First-principles data

Y2Co3RuGe4 (P-4m2) by PET-OMat-S (machine-learned potential) -> lowest optical phonon at the zone centre (negative if imaginary) 78.92 cm⁻¹
MgHf2O5 (magnesium hafnium oxide) (Cmcm) by MS2 (remark: doubtful) -> mean electron effective mass 0.48 m_e
bismuth tungsten oxide (C2/m), -3% uniaxial strain along [010] by GGA-PBEsol -> hole mass (harmonic mean over directions) 2.106 m_e, energy relative to the unstrained cell 12.25 meV/atom, uniaxial stress, positive in tension -9.130 GPa
In5BiSe9 (indium bismuth selenide) (Cm) by MS-PBEl (remark: doubtful: it includes the strain energy of another functional's geometry) -> formation energy -0.43 eV/atom
LaAuSeSO8 (P3m1) by GGA-PBEsol (remark: doubtful) -> hole mass (harmonic mean over directions) 4.812 m_e
Cs2LiCrH6 (cesium lithium chromium hydride) (P-3m1), spins alternating (0001) planes by HSE -> net magnetic moment 0.00 μB/atom
AgAs2BiSe6, two-dimensional structure by HSE06@PBE -> computed smallest direct gap 1.581 eV
V3Cu intermetallic (Cmmm) by GGA-PBEsol -> density of states within about 0.2 eV of the Fermi level 0.915 states/eV per atom, mean Fermi velocity 3.216 10⁵ m/s, shear modulus (Hill average) 57.55 GPa, Young's modulus (Hill average) 156.7 GPa, Poisson's ratio (Hill average) 0.361, longitudinal speed of sound in a polycrystal 6.077 km/s
Ti2FePt9 intermetallic (P4/mmm) by r²SCAN (remark: not the ground state; without LO-TO splitting) -> highest zone-center phonon frequency 249 cm-1
TaNb3B4 (tantalum niobium boride) (Pm-3m) by HSE -> volume 12.0 Å³/atom
Ti3VMo4Pd4 intermetallic (P-1) by r²SCAN -> formation energy -0.37 eV/atom
RbCuScF6 (rubidium copper scandium fluoride) (P312), on the lattice of RbCuAlF6 by HSE -> computed band gap 0.00 eV
Fe3Si2 (iron silicide) (R-3m) by r²SCAN -> density of states within about 0.2 eV of the Fermi level 0.443 states/eV per atom, spin polarisation near the Fermi level -11.58 %, largest spin moment on one atom 2.238 μB
MnRhP (P-62m) by r²SCAN -> bulk modulus 166 GPa; vs measured: bulk modulus = 213.5 GPa (high-pressure X-ray diffraction)
C10H10AgN2S8 (P-1) by r²SCAN -> computed band gap 0.00 eV
SrTi2HfO6 (strontium titanium hafnium oxide) (P4/mmm), at 6 GPa by r²SCAN -> change in volume -2.831 %
RhCoNi2Cu2 intermetallic (Cm) by r²SCAN (remark: doubtful) -> volume 11.6 Å³/atom
SnCdTe2 (R3m) by DFT-LDA -> mean electron effective mass 0.41 m_e
Ag3ZrF7 (silver zirconium fluoride) (R3m) by PET-MAD-S 1.6 (machine-learned potential) -> elastic constant C44 16.49 GPa, Poisson's ratio (Hill average) 0.385, longitudinal speed of sound in a polycrystal 3.649 km/s, transverse speed of sound in a polycrystal 1.580 km/s, elastic Debye temperature 220.1 K
NbFe4Rh intermetallic (F-43m), spins parallel by GGA-PBEsol -> lattice constant a 6.618 Å, density 9.607 g/cm³, mean distance to the nearest neighbour 2.470 Å
CaAt2 (P-3m1), +3% biaxial strain in the (0001) plane, other dimensions held by r2SCAN+D3(BJ) -> mean electron effective mass 0.23 m_e
Ru2FeAl intermetallic (Fm-3m), -0.8% biaxial strain in the (110) plane by GGA-PBEsol (remark: not the ground state) -> orbital moment of the most magnetic element 0.075 μB, energy relative to the unstrained cell 2.624 meV/atom, mean in-plane stress, positive in tension -3.981 GPa
Ga4Al3As7 (gallium aluminum arsenide) (R3) by vdW-DF-C09 (remark: doubtful: the result may owe much to the strain of another method's geometry) -> mean electron effective mass 0.07 m_e
Ti2MnCdC (titanium manganese cadmium carbide) (P4/mmm) by HSE -> computed band gap 0.00 eV